{"compound": "NaLiS2", "space_group": "P6_3/mmc", "system": "biaxial ε∥ = -1.5%, (0001) plane", "method": "RPBE", "cell volume per atom [Å³ per atom]": 20.5}
{"compound": "GeYSbS4", "space_group": "I-4m2", "method": "PET-OMAD-S (machine-learned potential)", "cell volume per atom [Å³ per atom]": 22.8}
{"compound": "HfSi7C8", "space_group": "P3m1", "method": "PET-OMat-S (machine-learned potential)", "cell volume per atom [Å³ per atom]": 11.2}
{"compound": "HfWN2", "space_group": "P-6m2", "system": "25% unlike-species pairs, P-6m2 ordering", "method": "DFT (PBE)", "cell volume per atom [Å³ per atom]": 11.1}
{"compound": "Ag4InBi", "space_group": "P-6m2", "system": "under an applied pressure of 8 GPa", "method": "rSCAN", "cell volume per atom [Å³ per atom]": 19.2}
{"compound": "Ta2WC3", "space_group": "P-3m1", "method": "r2SCAN meta-GGA", "cell volume per atom [Å³ per atom]": 10.9}
{"compound": "Lu2Si2O7", "space_group": "C2/m", "method": "PET-MAD-S 1.6 (machine-learned potential)", "cell volume per atom [Å³ per atom]": 12.5, "observed": "volume = 12.51 Å³/atom (293 K, diffraction)"}
{"compound": "CuBiOTe", "space_group": "P4/nmm", "system": "biaxial ε∥ = +1%, (001) plane", "method": "DFT (PBE)", "cell volume per atom [Å³ per atom]": 20.2}